crystal; space group; system; lab value; theory; remark; result
MgIrSn; P4/nmm; -; -; DFT-r2SCAN; -; calculated electronic band gap 0.00 eV
CoSe; R-3m; ultrathin sheet, thickness 1 layer; -; rVV10; -; DOS near EF (about ±0.2 eV) 1.005 states/eV per atom
LaPdGaN; P4/nmm; neutral La vacancy, 32-atom cell; -; r²SCAN+SOC; -; DOS near EF (about ±0.4 eV) 0.296 states/eV per atom
TaWMo₄Al₂; R-3m; Zr atom occupying a Ta lattice site, 1 out of 4; -; DFT-r2SCAN; -; "cell parameter a 4.465 Å; unit-cell edge length c 21.90 Å; doped-site bond distance d_avg, averaged over the 8 nearest neighbours 2.799 Å; ΔV/V (per-atom volumes) 0.617 %"
CuNiO₂ (100); C2/m; d_slab = 12.1 Å; -; MACE-MPA-0 (machine-learned potential); -; surface energy σ 0.82 J/m^2
Ta₃Mo₃C₄; P4mm; -; -; optPBE-vdW; -; DOS near EF (about ±0.4 eV) 0.527 states/eV per atom
TaAl6; -; (101) film, about 8 Å thick ({771} on the underlying cubic axes), with In for the outermost Al; -; DFT-PBEsol; -; work function Φ 4.26 eV
MgNiN; P4/mmm; -; -; PBEsol+SOC; -; calculated electronic band gap 0.00 eV
CoPS; P2₁/c; -; -; DFT-r2SCAN; -; shortest interatomic distance 2.179 Å
TlCrO2Cl2; Pmm2; sheet, 1 layer; -; rVV10; doubtful; ionisation energy 6.31 eV
Ta2RuCo5; Cmmm; -; -; rev-vdW-DF2; -; calculated electronic band gap 0.00 eV
ScIn3S6; P21/m; (010) surface, 3.8 Å film; -; DFT-HSE06; -; surface energy σ 0.14 J/m^2
La₂Zn₃GaGe₄; P-4m2; neutral Zn antisite on the La site, supercell size: 30 atoms, reference: pure elements; -; WC; doubtful: it includes the strain energy of another functional's geometry; formation energy E_f 3.62 eV
LaY₄LuO₉; Cm; N atom occupying an O lattice site (next to 2 La and 3 Y), 1 out of 27; -; HISS; doubtful; calculated maximum gap around the Fermi energy 3.212 eV
Ca₂VMnO₇; Cm; neutral missing O atom (site 3 of 5), supercell size: 33 atoms, reference: pure elements; -; DFT-PBEsol; -; formation energy E_f 2.55 eV
TbGa₂; P6/mmm; -; volume = 20.25 Å³/atom (diffraction); MACE-MPA-0 (machine-learned potential); -; volume 21.3 A^3/atom
ordered Ba₂AuAs₀.₅P₀.₅; P2/m; Cu atom occupying an Au lattice site (site 1 of 2), 1 out of 8; -; DFT-r2SCAN; -; "cell parameter a 8.114 Å; cell length b 4.760 Å; unit-cell edge length c 8.250 Å; doped-site bond distance d_avg, averaged over the 6 nearest neighbours 3.496 Å; ΔV/V (per-atom volumes) 0.073 %"
RbYbO₂; R-3m; N atom occupying an O lattice site, 1 out of 14; -; DFT-r2SCAN; doubtful; ΔE_sub 5.10 eV
RbCrSe₂; R-3m; -; -; PET-OMat-S (machine-learned potential); -; bulk elastic modulus 44 GPa
Cu₅Al; -; slab cut parallel to the (10-10) plane, ~8 Å thick ({11-20} of the parent hexagonal lattice); -; DFT-HSE06; -; DOS near EF (about ±0.2 eV) 0.248 states/eV per atom
ordered AgBr₀.₇₅I₀.₂₅; I-42m; neutral missing Br atom (site 1 of 2), supercell size: 32 atoms, reference: pure elements; -; BEEF-vdW; -; formation energy E_f 2.72 eV
CaCoF₄ (001); I4₁/a; d_slab = 8.2 Å; -; DFT (LDA); -; largest local spin magnetic moment μ_spin 2.726 Bohr magnetons
RbCl; R3m; S atom occupying a Cl lattice site (site 2 of 2), dopant: S, 12.5%; -; PBEsol+SOC; doubtful: differences from other cells or methods may come from unequal k-meshes, smearings or other settings; largest local spin magnetic moment μ_spin 0.491 Bohr magnetons
La₈GeTe₄S₃; R-3m; -; -; DFT-r2SCAN; -; DOS near EF (about ±0.4 eV) 0.456 states/eV per atom